First-principles data

crystal; symmetry; theory; result; lab value
CsGeI3; R3m; r2SCAN-L; "lattice constant a 8.438 Å; lattice constant c 10.838 Å"; a = 8.358, c = 10.61 Å (293 K, diffraction)
stannite Cu2CdSnSe4; I-42m; OFR2; formation energy -0.4 eV per atom; -
PbFeO(BO3); Pnma; PBE0; bulk modulus 67 GPa; -
hambergite (Be2(BO3)(OH)); -; HSE06+D3; volume 8 Å³ per atom; volume 8.27 Å³/atom (diffraction)